Computed values

mercury zinc telluride Hg2ZnTe3 [C2], +1% [100] uniaxial strain, lateral dimensions fixed by PET-OMat-S+D3(BJ) (machine-learned potential) → elastic strain energy 0.543 meV per atom, σ (uniaxial, tension positive) 0.600 GPa
zinc arsenide Zn3As2 [Pn-3m] by PBE+D3(BJ) → cell volume per atom 20 Å³/atom; vs measured: volume 19.61 Å³/atom (diffraction)
Ag2BiPO6 [R3], uniaxial strain ∥ [0001]: -2.4% by SevenNet-l3i5 (machine-learned potential) → elastic strain energy 1.070 meV per atom, σ (uniaxial, tension positive) -1.015 GPa
Al2PAs [P3m1], uniaxial strain ∥ [0001]: +3% by PET-OMAD-S (machine-learned potential) → cell volume per atom 22 Å³/atom
B3AsSb2 [P3m1] by HSEsol → calculated band gap Eg 0.9 eV
InCu7O4 [P2/m] by SevenNet-l3i5 (machine-learned potential) → heat of formation -0.5 eV/atom
Al, uniaxial strain ∥ [111]: +2% by DFT (PBE) → cell volume per atom 17 Å³/atom; vs measured: unstrained Al (Fm-3m): volume 16.41 Å³/atom (diffraction)
Al3PSb2 [I-4m2] by DFT (PBE) → cell volume per atom 27 Å³/atom